r²SCAN predicts that MgYGeCl in P3m1, no. 156 has a V/N of 25.9 Å3/atom.

r²SCAN predicts that Nd2P2SeS in P-1, no. 2 has a V/N of 22.9 Å3/atom.

GGA-PBE predicts that Cd3Au2Pt7 in P2/m, no. 10 has a V/N of 16.9 Å3/atom.

In experiments on Cu3PS4 (Pmn21), the volume is 17.52 Å³/atom (diffraction). r²SCAN+rVV10 gives Cu3PS4 in I-42m a V/N of 16.9 Å3/atom.

When Ta2B (I4/mcm) is measured, the volume is 13.56 Å³/atom (diffraction). r²SCAN gives Ta2B in Cmcm, no. 63 a V/N of 13.6 Å3/atom.

In the lab, ZnBaCl4 (Pbcn) shows a volume of 28.37 Å³/atom (diffraction). r²SCAN+rVV10 predicts that ZnBaCl4 in Pnna, no. 52 has a V/N of 27.9 Å3/atom.

r²SCAN predicts that InNiDy in P-62m, no. 189 has a V/N of 19.8 Å3/atom.

r²SCAN gives InLuI4 in P2/c, no. 13 a V/N of 45.3 Å3/atom.

Experimentally, Pt2Gd (Fd-3m) has a volume of 18.54 Å³/atom (diffraction). r²SCAN predicts that cubic Laves phase Pt2Gd has a V/N of 18.9 Å3/atom.

r²SCAN predicts that Pd2In3Sn in C2221 has a V/N of 21.3 Å3/atom.

r²SCAN+rVV10 predicts that Pd3ScH in Pm-3m, no. 221 has a V/N of 12.9 Å3/atom.

Experiment gives HfSiO4 (I41/amd) a volume of 10.73 Å³/atom (diffraction). r²SCAN+rVV10 predicts that hafnon (HfSiO4) has a V/N of 10.7 Å3/atom.